Simulation summary

| crystal | space group | case | method | remark | result | measured |
|---|---|---|---|---|---|---|
| MnFeNi | Imm2 | - | MACE-MPA-0 (machine-learned potential) | without LO-TO splitting | highest Γ-point phonon frequency 215 cm^-1 | - |
| ordered Ta0.25Nb0.75P | Pm, monoclinic | - | MACE-MPA-0 (machine-learned potential) | - | ΔH_f -0.45 eV atom⁻¹ | - |
| ZrSn5N8 | F-43m | - | PET-OMAD-S (machine-learned potential) | - | Hill-averaged shear modulus G_H 95.17 GPa; VRH-averaged elastic modulus E 242.5 GPa; elastic tensor component C11 278.0 GPa; elastic tensor component C12 129.6 GPa; elastic tensor component C44 112.4 GPa | - |
| ordered Ba0.5Ca0.5TiO3 | P4mm, tetragonal | - | PBE | - | static ε_r 61.2 | - |
| Sc3BiO6 | R3 | +1.5% uniaxial strain along [0001] | MACE-MPA-0 (machine-learned potential) | - | E_strain 1.480 meV per atom; tension-positive uniaxial stress 2.381 GPa | - |
| δ′-dititanium nitride | - | biaxial ε_∥ = -1.5%, (001) plane | optB88-vdW | doubtful: it includes the strain energy of another functional's geometry | E_strain 22.11 meV per atom | - |
| O6Si2Ti | C222, orthorhombic | biaxial ε_∥ = -1.5%, (100) plane | PBEsol | - | calculated VBM–CBM gap 4.32 eV | - |
| HfMo2N3 (hafnium molybdenum nitride) | C2/m, monoclinic | [010] axis strained uniaxially by +0.8% | r2SCAN | - | lattice parameter a 12.45 Å; unit-cell parameter b 2.979 Å; c-axis length 7.620 Å; theoretical density 10.71 g/cm3; average nearest-neighbour interatomic distance 2.188 Å; minimum distance from Hf to its nearest neighbors 2.185 Å | - |
| Al5As3GaN3 | P3m1, trigonal | - | r2SCAN | - | elastic tensor component C33 208.1 GPa; elastic tensor component C44 51.59 GPa; isotropic Poisson ratio (VRH) 0.289; longitudinal sound velocity v_l (polycrystalline) 6.620 km s⁻¹; polycrystalline shear wave velocity 3.607 km s⁻¹; elastic-constant Debye temperature T_D 476.1 K | - |
| YScInN3 (yttrium scandium indium nitride) | P3m1, trigonal | - | HSE06 | - | calculated VBM–CBM gap 2.26 eV | - |
| B2 cesium bromide | - | - | GW (G0W0@PBE) | - | calculated smallest valence-to-conduction band gap at the same k-point 6.385 eV | band gap = 7.3 eV |
| Nb4VSi (niobium vanadium silicide) | P4/mcc, tetragonal | - | r2SCAN | - | electronic density of states near the Fermi level (within about 0.4 eV) 1.046 states/eV per atom | - |